Calculated properties

RaS2 (space group C2/c, monoclinic), +0.8% biaxial strain parallel to (001)
functional: PBEsol
atomic volume: 31 Å³ per atom

AlB2N3 (space group P-4m2, tetragonal)
functional: PBEsol
atomic volume: 7 Å³ per atom

Yb3LuCo8 (space group P-4m2, tetragonal)
functional: PBEsol
remark: doubtful
atomic volume: 14 Å³ per atom

BaAg2TiF8 (space group P2/m), +0.75% biaxial strain in the (100) plane
functional: PBEsol+U
atomic volume: 16 Å³ per atom

Ag2ThAu2Se4 (space group C2/m)
functional: PBEsol
atomic volume: 22 Å³ per atom

Ca4SSe3 (space group Pmmm, orthorhombic)
functional: PET-MAD-S 1.6+D3(BJ) (machine-learned potential)
atomic volume: 25 Å³ per atom

TiCu3Al2 (space group P4/mmm)
functional: PBEsol
atomic volume: 13 Å³ per atom

WAl (space group P-6m2, hexagonal)
functional: PBEsol
atomic volume: 15 Å³ per atom

CS14 (space group R-3m), at 1.5 GPa
functional: LDA
atomic volume: 21 Å³ per atom
experimental value: CS14 (R-3m) at ambient pressure: volume 25.30 Å³/atom (diffraction)

CdHg2Zn3S6 (space group P3m1)
functional: PBEsol+U
atomic volume: 22 Å³ per atom

Pt5Au (space group P4/mmm, tetragonal)
functional: optB88-vdW
atomic volume: 16 Å³ per atom

LiYSTe (space group P3m1, trigonal)
functional: PBEsol
atomic volume: 26 Å³ per atom

ZrAgGa (space group F-43m, cubic)
functional: r2SCAN
atomic volume: 20 Å³ per atom

K2ZnSiS4 (space group I-4, tetragonal)
functional: optB88-vdW
atomic volume: 24 Å³ per atom

NiAs-type AlAs (space group P63/mmc)
functional: MS1
atomic volume: 18 Å³ per atom
experimental value: AlAs (F-43m): volume 22.67 Å³/atom (diffraction)

KZn4P3 (space group R-3m)
functional: HSE12s
atomic volume: 20 Å³ per atom
experimental value: volume 20.19 Å³/atom (200 K, diffraction)

HfPb3O8 (space group Immm, orthorhombic)
functional: PBEsol
atomic volume: 14 Å³ per atom

AuAg (space group R-3m)
functional: r2SCAN
atomic volume: 17 Å³ per atom

IrSi2 (space group Cmce)
functional: rVV10
atomic volume: 15 Å³ per atom

Ga7AlTe8 (space group P3m1, trigonal)
functional: r2SCAN+D3(BJ)
atomic volume: 31 Å³ per atom

HfRuCuSi2 (space group I-4m2), +2.25% biaxial strain in the (001) plane
functional: PBEsol
atomic volume: 15 Å³ per atom

HfWO4 (space group I41md, tetragonal)
functional: HSE12s
atomic volume: 12 Å³ per atom

Zr8Fe3Ni (space group P422, tetragonal)
functional: r2SCAN
atomic volume: 19 Å³ per atom

MoSeTe (space group R3m, rhombohedral), -3% biaxial strain parallel to (0001)
functional: vdW-DF-cx
atomic volume: 21 Å³ per atom

RuIrGa2 (space group P4/mmm, tetragonal)
functional: r2SCAN
atomic volume: 14 Å³ per atom

RuAg3 (space group P-6m2)
functional: SevenNet-0 (machine-learned potential)
atomic volume: 17 Å³ per atom

NbMo (space group Cmmm, orthorhombic)
functional: PET-OMAD-S (machine-learned potential)
atomic volume: 16 Å³ per atom

InAl2GaAsP3 (space group Pm, monoclinic)
functional: PBEsol
atomic volume: 22 Å³ per atom

Na2Bi2O2SSe (space group P4mm, tetragonal), -1.5% [001] uniaxial strain
functional: r2SCAN
atomic volume: 19 Å³ per atom

InTe (space group Fm-3m)
functional: HSE06
atomic volume: 30 Å³ per atom
experimental value: volume 29.22 Å³/atom (diffraction)

BeH2 (beryllium hydride) (space group I-42d, tetragonal), -1.2% [100] uniaxial strain
functional: BEEF-vdW
atomic volume: 9 Å³ per atom
experimental value: unstrained BeH2 (Ibam): volume 8.09 Å³/atom (diffraction)

rutile tungsten dioxide, +1% biaxial strain parallel to (100)
functional: r2SCAN
atomic volume: 11 Å³ per atom
experimental value: unstrained WO2 (P21/c): volume 11.09 Å³/atom (diffraction)